Pt3In [I4/mmm] was studied in rev-vdW-DF2, where its density of states N(E) averaged over approximately E$_F$ ± 0.2 eV equals 0.939 states/eV per atom, its Fermi velocity averaged over the Fermi surface equals 3.222 10⁵ m/s, its Voigt–Reuss–Hill shear modulus equals 51.55 GPa, its Hill-averaged Young's modulus equals 142.6 GPa, its elastic modulus C$_{11}$ equals 253.0 GPa and its elastic modulus C$_{12}$ equals 166.2 GPa.
Mn$_2$NiZnC [P4/mmm] (spins 120° spiral) was studied in PBEsol, where its magnetization M equals 0.00 Bohr magnetons per atom.
Within LDA+SOC, plutonium [Fddd] (+3.6% biaxial strain in the (010) plane) (remark: doubtful: it relaxed to a cell whose proportions differ from the given one's by over 8%) is found to have a wavenumber of the lowest-lying optical phonon at the Brillouin zone centre (negative if imaginary) of 140.0 cm-1.
ZrTeBrI [R3m] was studied in r²SCAN+D3(BJ), where its hole effective mass (harmonic mean over directions) equals 0.969 m0.
SrReTeO6 [P312] was studied in MS-PBEl, where its ΔE$_f$ equals -1.61 eV per atom.
Within OFR2, Hf5C4O [R-3m] is found to have a density of states N(E) averaged over approximately E$_F$ ± 0.2 eV of 0.273 states/eV per atom.
Within rVV10, 1T-silicon ditelluride (+1.2% uniaxial strain along [1-100]) is found to have a mean atomic volume of 28.8 Å³/atom.
MnFe2Al3 [Cmmm] (at 2 GPa) was studied in PBEsol, where its density of states N(E) averaged over approximately E$_F$ ± 0.2 eV equals 0.882 states/eV per atom, its DOS spin polarization near E$_F$ equals -65.84 %, its maximum atom-resolved spin moment equals 2.252 μB, its magnetocrystalline anisotropy K per atom (K > 0 for an easy axis) equals -0.013 meV atom⁻¹, its MAE per unit volume (positive for easy-axis anisotropy) equals -0.174 MJ/m³ and its μ$_{orb}$ of the most magnetic element equals 0.033 μB.
Mn$_2$RhN [P-6m2] was studied in PBEsol, where its ΔE$_f$ equals -0.35 eV per atom.
Mo$_3$Ir$_2$Cu$_3$ [R32] was studied in r2SCAN, where its lattice constant a equals 7.121 Å, its lattice parameter c equals 7.649 Å, its ρ$_{calc}$ equals 12.80 g/cc and its ⟨d$_{NN}$⟩ equals 2.506 Å.
Zr$_3$Si$_5$C$_8$ [P3m1] was studied in MGGAC, where its hole effective mass (harmonic mean over directions) equals 0.444 m0.
Within AM05, Co$_4$ZnGa$_3$ [P4/mmm] is found to have a mean atomic volume of 11.4 Å³/atom.
Hf$_4$Pt$_2$In$_5$ [P2/m] was studied in r2SCAN, where its lattice constant a equals 7.557 Å, its b-axis length equals 3.305 Å, its lattice parameter c equals 9.272 Å, its ρ$_{calc}$ equals 12.06 g/cc, its ⟨d$_{NN}$⟩ equals 2.807 Å and its lattice angle β of the conventional cell equals 93.75 deg.
LiCa$_2$AgCl$_6$ [R3] (at 1.5 GPa) was studied in HSE06+BSE, where its E$_b$ (lowest direct exciton) equals 1.327 eV, its R(589 nm) equals 9.314 % and its index of refraction n for 589 nm light equals 1.879.
Within PET-OMat-S (machine-learned potential), HfNbMo$_2$N$_4$ [P3m1] is found to have a mean atomic volume of 10.7 Å³/atom.
Within r2SCAN, TiTa$_4$Fe$_5$ [P4/mmm] (+2.4% biaxial strain in the (001) plane) (remark: doubtful) is found to have a magnetization M of 0.40 Bohr magnetons per atom.
Cu$_2$MnSiS$_3$Se [Cm] (at 7.5 GPa) was studied in HSE06, where its lattice constant a equals 7.543 Å, its b-axis length equals 7.531 Å, its lattice parameter c equals 6.274 Å, its ρ$_{calc}$ equals 4.461 g/cc, its ⟨d$_{NN}$⟩ equals 2.188 Å and its minimum first-shell distance around Se equals 2.231 Å.
digadolinium carbide [R-3m] was studied in PBEsol, where its elastic modulus C$_{12}$ equals 37.08 GPa, its elastic modulus C$_{13}$ equals 21.14 GPa, its elastic modulus C$_{33}$ equals 69.23 GPa, its elastic modulus C$_{44}$ equals 10.55 GPa, its maximum atom-resolved spin moment equals 7.077 μB and its Poisson's ratio (Voigt–Reuss–Hill average) equals 0.297.
Within r2SCAN, Ca$_2$TiSnO$_6$ [Fm-3m] is found to have a calculated smallest direct gap of 3.656 eV.
Within PET-OMat-S (machine-learned potential), Fe$_3$Cu$_4$ [R3] (+4.5% biaxial strain in the (10-10) plane, other dimensions held) is found to have a strain-induced change in total energy of 40.91 meV atom⁻¹ and an average in-plane stress (tensile positive) of 11.15 GPa.
C$_5$H$_9$NO$_6$S [P-1] (+3% uniaxial strain along [001], other dimensions held) was studied in rVV10 (remark: doubtful), where its hole effective mass (harmonic mean over directions) equals 5.154 m0.
Within r²SCAN+D4, C$_{17}$H$_{22}$B$_{10}$ [P-1] (at 6 GPa) is found to have a mean atomic volume of 7.3 Å³/atom. Experiment gives C17H22B10 (P-1) at ambient pressure a volume of 9.63 Å³/atom (293 K, diffraction).
dipotassium hexafluororhenate [P-3m1] was studied in SevenNet-0+D3(BJ) (machine-learned potential), where its mean atomic volume equals 15.3 Å³/atom. In the lab, K2ReF6 (P-3m1) shows a volume of 15.34 Å³/atom (diffraction).
CdCu$_7$O$_8$ [P3m1] (-1.5% biaxial strain in the (0001) plane) was studied in r2SCAN, where its calculated VBM–CBM gap equals 0.00 eV.
Within PBEsol, Cd$_5$Pb$_3$S$_7$Te [Cm] is found to have a strong optical absorption onset E$_{onset}$ at 10 μm⁻¹ of 2.105 eV, a R(589 nm) of 33.44 %, an index of refraction n for 589 nm light of 3.678, an imaginary part of the refractive index at 589 nm of 0.468, an index of refraction n for 193 nm light of 1.618 and an imaginary part of the refractive index at 193 nm of 1.878.
Within LDA, Cs$_3$AuGe$_4$ [Pmmn] (-1.5% uniaxial strain along [010]) is found to have a calculated VBM–CBM gap of 0.95 eV.
Within r2SCAN, rubidium chloride [Fm-3m] (on the lattice of KCl) is found to have a bulk elastic modulus of 34 GPa. In the lab, unstrained RbCl (rock salt, Fm-3m) shows a bulk modulus of 16.22 GPa (single crystal, from stiffness constants).
Within r2SCAN, SrMoPO$_2$ [P4/mmm] (at 16 GPa) is found to have a mean atomic volume of 14.3 Å³/atom.
Na$_2$LiCa$_6$N$_3$Se$_3$ [C2/m] (+3% biaxial strain in the (100) plane) was studied in r2SCAN, where its strain-induced change in total energy equals 14.09 meV atom⁻¹ and its average in-plane stress (tensile positive) equals 3.699 GPa.
α-dimagnesium tricarbide (at 12 GPa) was studied in HSE06, where its distance from C to its farthest first-shell neighbor equals 1.308 Å and its volume change equals -9.782 %.
BaPd$_3$Ge [I4mm] was studied in PET-MAD-S 1.6 (machine-learned potential), where its bulk elastic modulus equals 90 GPa.
Within r2SCAN, Fe$_2$AlSi [P4/mmm] is found to have a wavenumber of the lowest-lying optical phonon at the Brillouin zone centre (negative if imaginary) of 222.1 cm-1.